crystal; symmetry; theory; remark; V/N [A^3/atom]; expt.
Si4GeCSn2; Pm, monoclinic; r²SCAN; -; 21.0; -
KTlTe2; I4/mcm, tetragonal; B3PW91; -; 36.5; -
SrAuAl6; P4/mmm, tetragonal; GGA-PBEsol; -; 20.1; -
Ta3Mo; Fm-3m, cubic; r²SCAN; -; 17.4; -
CoPtCu12; R-3, rhombohedral; r²SCAN; not the ground state; 11.8; -
TiSb4; Cmmm; r²SCAN; -; 26.7; -
SrPS4; P-1, triclinic; HSE; -; 26.8; -
BaMg2FeH8; P-3m1, trigonal; HSE; -; 10.2; -
Ga2In6Sb5PAs2; Cm; r²SCAN; -; 30.7; -
V3Zn2N; P4132, cubic; PET-OMAD-S (machine-learned potential); -; 11.4; -
MgNi; P63/mmc; MACE-MPA-0 (machine-learned potential); -; 14.6; -
Ta4NiPt; I422; PET-OMat-S (machine-learned potential); -; 16.7; -
Rb2K2Zn2SiGe; Amm2; SevenNet-0+D3(BJ) (machine-learned potential); -; 31.1; -
Pd2NiSb6; P-31m, trigonal; MACE-MPA-0 (machine-learned potential); -; 24.0; -
SrCuInSe3; P21/m, monoclinic; HSE; -; 24.6; -
SrTeO4; Pbcn, orthorhombic; r²SCAN+D3(BJ)-ATM; -; 15.3; volume = 15.40 Å³/atom (295 K, diffraction)
RuRhPt2Al4; P4mm, tetragonal; PET-MAD-S 1.6 (machine-learned potential); -; 13.8; -
La5Se4S; I4/mmm, tetragonal; PET-OMAD-S (machine-learned potential); -; 26.7; -
Y6AsSb5; C2/m, monoclinic; MACE-MPA-0 (machine-learned potential); -; 29.2; -
CoNi2Ir; P4/mmm, tetragonal; r²SCAN; -; 11.8; -
SrCuO4; P-1, triclinic; GGA-PBEsol; doubtful: it relaxed to a cell whose proportions differ from the given one's by over 8%; 13.0; -
ScAu3; Pmmn, orthorhombic; GGA-PBEsol; -; 17.4; -
Cd2Hg4SeS5; P1, triclinic; r²SCAN; -; 26.5; -
AlSc2GaN4; P2/m; GGA-PBEsol; -; 10.0; -
Mn3Co2Te6; R-3; PET-OMat-S (machine-learned potential); -; 21.7; -
Sc2SeS; P63/mmc, hexagonal; GGA-PBEsol; -; 18.2; -
Hf3TiGa2Si4; Cm, monoclinic; BEEF-vdW; -; 16.6; -
SnGeO3; Cmcm, orthorhombic; rev-vdW-DF2; -; 12.6; -
WTa2Ru5; Fmm2; GGA-PBEsol; -; 14.7; -
Y5Sc3As4P4; C2/m, monoclinic; HSE; -; 22.0; -
La2SnPbO2; P4mm; rev-vdW-DF2; -; 23.6; -
MgIn2ZnSn2; Ibam; GGA-PBEsol; -; 24.1; -